Computed values

crystal	space group	system	functional	result	observed
C14H10N2	P21/c	at 1 GPa	r²SCAN+D3(BJ)	maximum first-shell bond length around carbon 1.434 Å; (V − V_0)/V_0 -5.829 %	-
tetragonal ZrNCl	P4/nmm	-	OFR2	calculated E_g^dir 2.410 eV	ZrNCl (R-3m): smallest direct gap 3.4 eV (at an unstated temperature, by optical absorption)
tetragonal Nb2TaAu2	I4/mmm	-	MS-PBEl	formation energy -0.23 eV per atom	-
MgK2SnS4	P-42m	-	DFT-r2SCAN	electron effective mass m* 0.36 m_e	-